{"formula": "ordered Mg0.25Zn0.75O", "sg": "P3m1", "case": "+1.6% biaxial strain in the (0001) plane", "xc": "PBEsol+D3", "direction-averaged hole mass m_h (harmonic mean) [m_0]": 0.648, "elastic strain energy [meV/atom]": 3.206, "direction-averaged in-plane stress σ_ip (positive for tension) [GPa]": 2.558}
{"formula": "Bi2IrCoO6", "sg": "P4mm", "xc": "r2SCAN", "N(E) within ~0.2 eV of E_F [states/eV per atom]": 0.387, "spin polarisation near the Fermi level [%]": -70.74, "largest atomic spin magnetic moment [μB]": 2.702}
{"formula": "rock-salt RbCl", "case": "-1.5% biaxial strain in the (001) plane", "measured": "unstrained RbCl (halite type, Fm-3m): density = 2.8 g/cm³", "xc": "PBEsol", "mass per unit volume [g/cm^3]": 2.942, "average nearest-neighbour interatomic distance [angstrom]": 3.223, "shortest Rb nearest-neighbour distance [angstrom]": 3.223, "maximum distance from Rb to its first-shell neighbors [angstrom]": 3.286, "ε_⊥ (normal to the (001) plane) [%]": 0.416}
{"formula": "CdAu2Gd2", "sg": "P4/mbm", "xc": "PBE+U", "E_f [eV atom⁻¹]": -0.72}
{"formula": "Ti3MoSi4", "sg": "Pmmm", "case": "-0.75% biaxial strain in the (010) plane", "xc": "r2SCAN", "mean atomic volume [Å3/atom]": 14.3}
{"formula": "ordered Ge0.875Si0.125", "sg": "Pmm2", "case": "-1.5% biaxial strain in the (100) plane", "xc": "PBE", "elastic strain energy [meV/atom]": 4.875, "direction-averaged in-plane stress σ_ip (positive for tension) [GPa]": -2.259}
{"formula": "Ta2Hf", "sg": "Fd-3m", "xc": "PBEsol", "mean atomic volume [Å3/atom]": 19.4}
{"formula": "Ba-122 (Fe2BaAs2)", "measured": "volume = 20.43 Å³/atom (293 K, diffraction)", "xc": "PET-OMat-S (machine-learned potential)", "mean atomic volume [Å3/atom]": 20.1}
{"formula": "Ti3CN2", "sg": "C2/m", "case": "C2/m order", "xc": "r2SCAN", "E_f [eV atom⁻¹]": -1.70}
{"formula": "ordered HfS1.5Te0.5", "sg": "Ima2", "xc": "MACE-MPA-0 (machine-learned potential)", "lowest q = 0 optical phonon frequency ν_opt (minus sign if imaginary) [cm⁻¹]": 45.08}
{"formula": "NbZrCSi", "sg": "R3m", "xc": "optB88-vdW", "mean atomic volume [Å3/atom]": 15.4}
{"formula": "ZnCdSSe", "sg": "P3m1", "case": "+0.75% biaxial strain in the (0001) plane", "measured": "Cd0.5Zn0.5S0.5Se0.5 (wurtzite, P63mc): band gap = 2.45 eV (film, 300 K, optical transmission)", "xc": "PBEsol+D3(BJ)", "theoretical smallest valence-to-conduction band gap at the same k-point [eV]": 0.702}
{"formula": "CrMo3N4", "sg": "P2/m", "xc": "LAK", "remark": "doubtful", "N(E) within ~0.2 eV of E_F [states/eV per atom]": 0.489}
{"formula": "ZnMgGe2O6", "sg": "R3", "xc": "SevenNet-l3i5 (machine-learned potential)", "elastic stiffness constant C44 [GPa]": 47.17, "Poisson's ratio (Voigt–Reuss–Hill average)": 0.309, "longitudinal sound velocity v_l (polycrystalline) [km s⁻¹]": 6.886, "speed of sound (shear waves, polycrystal) [km s⁻¹]": 3.623, "elastic-constant Debye temperature T_D [K]": 555.7}
{"formula": "wurtzite MgO", "case": "+2% biaxial strain in the (10-10) plane", "measured": "unstrained MgO (rock-salt, Fm-3m): band gap = 7.8 eV (approximate)", "xc": "HSE06@PBE", "theoretical smallest valence-to-conduction band gap at the same k-point [eV]": 4.930}
{"formula": "Co2YGe2", "sg": "I4/mmm", "xc": "LDA", "theoretical energy band gap [eV]": 0.00}
{"formula": "Zr2HfPb3O9", "sg": "Cmmm", "xc": "LAK", "remark": "doubtful: it includes the strain energy of another functional's geometry", "E_f [eV atom⁻¹]": -2.82}
{"formula": "RuIrGeSi", "sg": "P4mm", "xc": "PBE", "E_f [eV atom⁻¹]": -0.28}
{"formula": "Rb2S3", "sg": "Cmc21", "measured": "density = 2.68 g/cm³, a = 7.513, b = 10.375, c = 7.769 Å (diffraction, on the paper's own axes)", "xc": "r2SCAN", "mass per unit volume [g/cm^3]": 2.893, "average nearest-neighbour interatomic distance [angstrom]": 2.569, "lattice parameter along the a axis [angstrom]": 7.502, "length of lattice vector b [angstrom]": 10.53, "cell parameter along the c axis [angstrom]": 7.760, "avg. 1NN shell distance (Rb site) [angstrom]": 3.478}
{"formula": "MnSr3Ge2O9", "sg": "C2/c", "xc": "r2SCAN", "net magnetization [μ_B/atom]": 0.20}
{"formula": "Ge2Ga2Se5", "sg": "P-3m1", "xc": "r2SCAN", "N(E) within ~0.2 eV of E_F [states/eV per atom]": 0.144}
{"formula": "Heusler VMn2Al", "sg": "Fm-3m", "measured": "saturation moment per atom = 0.5 μB (L2_1 Heusler)", "xc": "PBE", "remark": "doubtful", "net magnetization [μ_B/atom]": 0.50}
{"formula": "Sn6SSe2Te3", "sg": "C2/m", "case": "on the lattice of Ge6SSe2Te3", "xc": "PBEsol", "theoretical energy band gap [eV]": 0.00}
{"formula": "Pt2SnTaTe8", "sg": "P2/m", "xc": "AM05", "N(E) within ~0.4 eV of E_F [states/eV per atom]": 0.558}
{"formula": "ZrZnH6", "sg": "R-3m", "xc": "PET-OMAD-S (machine-learned potential)", "mean atomic volume [Å3/atom]": 6.6}
{"formula": "Ti5Ge3", "sg": "P63/mcm", "case": "-1% biaxial strain in the (11-20) plane", "xc": "PBEsol", "elastic strain energy [meV/atom]": 3.386, "direction-averaged in-plane stress σ_ip (positive for tension) [GPa]": -2.845}
{"formula": "VWS2Se2", "sg": "P3m1", "case": "+2% biaxial strain in the (0001) plane", "xc": "PBE+D3(BJ)", "mean atomic volume [Å3/atom]": 18.8}
{"formula": "cubic perovskite SnKI3", "sg": "Pm-3m", "case": "at 6 GPa", "xc": "LDA", "remark": "doubtful: the k-mesh, or the interpolation on it, may be too coarse; without LO-TO splitting", "top zone-centre optical mode [cm⁻¹]": 144}
{"formula": "HgMgSeTe", "sg": "Pmm2", "xc": "PBE+D3(BJ)", "remark": "without LO-TO splitting", "top zone-centre optical mode [cm⁻¹]": 290}
{"formula": "C54 TiSi2", "sg": "Fddd", "measured": "volume = 14.14 Å³/atom (diffraction)", "xc": "PBE", "mean atomic volume [Å3/atom]": 14.2}
{"formula": "PtRuHfSi2", "sg": "I-4m2", "xc": "PBEsol", "mean atomic volume [Å3/atom]": 15.2}
{"formula": "PbSbAsO6", "sg": "P312", "case": "+2% biaxial strain in the (0001) plane", "xc": "PET-MAD-S 1.6 (machine-learned potential)", "elastic strain energy [meV/atom]": 10.23, "direction-averaged in-plane stress σ_ip (positive for tension) [GPa]": 5.854}